Computed values

When Ti3ZrRu4 in Pmmm (on the lattice of Ti3NbRu4) is calculated with PBEsol, the near-Fermi-level density of states (DOS, window half-width ≈ 0.2 eV) is 0.278 states/eV per atom.
When rhombohedral La2Rh in R-3m (-2.4% biaxial strain in the (0001) plane, other dimensions held) is calculated with LDA (remark: doubtful: it relaxed to a cell whose proportions differ from the given one's by over 8%), the near-Fermi-level density of states (DOS, window half-width ≈ 0.2 eV) is 0.913 states/eV per atom, the average Fermi velocity is 4.281 10⁵ m/s, the strain-induced change in total energy is 12.02 meV/atom and the mean in-plane stress (negative in compression) is -2.951 GPa.
We ran HSE06 on monoclinic PbSiSn2 in C2 and found that its wavenumber of the lowest-lying optical phonon at the Brillouin zone centre (negative if imaginary) is 34.74 cm-1.
When monoclinic MoN3Y in P21/m is calculated with PBEsol, the electron effective mass m* is 0.79 m₀.
We ran PET-OMAD-S+D3(BJ) (machine-learned potential) on hexagonal BrClK2 in P-6m2 and found that its KCl–KBr mixing energy (P63/mmc endmembers as reference) is 9.277 meV/atom.
We ran HISS on Bi12SnO20 in I23 (-3.6% uniaxial strain along [111]) and found that its atomic volume is 16.0 Å³/atom.
When SnClI in Pnma is calculated with r²SCAN+rVV10 (remark: without LO-TO splitting), the highest-frequency Γ mode without LO–TO splitting is 223 cm-1.
We ran LDA on tetragonal HgPbS2 in P-4m2 and found that its ΔHf is -0.25 eV/atom.
When orthorhombic BeHg2Te4Zn in Pmm2 is calculated with evGW0@r²SCAN, the calculated energy gap is 1.24 eV.
We ran PBEsol on orthorhombic InN4Sc2Y in Pmm2 (-1% biaxial strain in the (010) plane) and found that its calculated energy gap is 0.66 eV.
We ran HISS+SOC on 1T-Se2Sn in P-3m1 and found that its calculated lowest direct bandgap is 2.046 eV and its optical transition energy (median) is 5.232 eV. In experiments on Se2Sn (P-3m1), the smallest direct gap is 1.62 eV (optical measurement).
When rhombohedral Mo3NbTi in R3m is calculated with PBEsol, the intrinsic resistivity at 300 K is 10.7 μΩ·cm.